Formula; Space group; System; Functional; Remark; Result; experimental value
Hf2Ti2Mn3Ir; Pmmm; -0.8% biaxial strain in the (100) plane; DFT-PBEsol; -; "maximum distance from Mn to its first-shell neighbors 2.655 Å; εzz (z normal to the (100) plane) 0.651 %"; -
Cd1 Ga1 In1 O4; R3m, #160; -; DFT-PBEsol; without LO-TO splitting; maximum zone-center phonon frequency (no LO-TO splitting) 602 cm⁻¹; -
tetragonal strontium titanate; I4/mcm, #140; -0.75% biaxial strain in the (110) plane; DFT-r2SCAN; -; calculated band gap 2.30 eV; unstrained SrTiO3 (I4/mcm): band gap = 3.2 eV (single crystal, 4.2 K, spectroscopic ellipsometry)
Sc3CoAg2; P4/mmm; +1.5% biaxial strain in the (001) plane; PBEsol+DMFT; -; "largest long-lived d-shell local moment in the paramagnetic state 0.350 μ_B; largest equal-time local magnetic moment of any d shell 1.459 μ_B; quasiparticle mass renormalization 1.204"; -
Cu5 Ru3 Ti8; P4mm, #99; -; DFT-HSE06; -; density of states N(E) averaged over approximately EF ± 0.4 eV 0.677 states/eV per atom; -
Mo5 Ta1 Ti2; I4/mmm, #139; -; DFT-r2SCAN; -; mean atomic volume 15.9 A^3/atom; -
Al1 Ga2 In1 Sb4; Aem2, #39; -; SevenNet-l3i5+D3(BJ) (machine-learned potential); -; mean atomic volume 29.9 A^3/atom; -
Co2MnPd; P4/nmm; -; DFT (LDA); -; "longitudinal wave speed cL in a polycrystal 5.790 km/s; transverse sound velocity vt of the polycrystalline aggregate 2.883 km/s; θD^el 428.6 K"; -